DFT results

According to HSE06@PBE, scheelite-type CaMoO4 (space group I41/a) (-0.5% biaxial strain in the (001) plane) has a theoretical energy gap of 5.26 eV. In experiments on unstrained CaMoO4 (I41/a), the band gap is 4.76 eV (single crystal, optical absorption edge).
According to DFT (PBE), SnHfSi2O8 (space group No. 47) has a heat of formation of -2.35 eV/atom.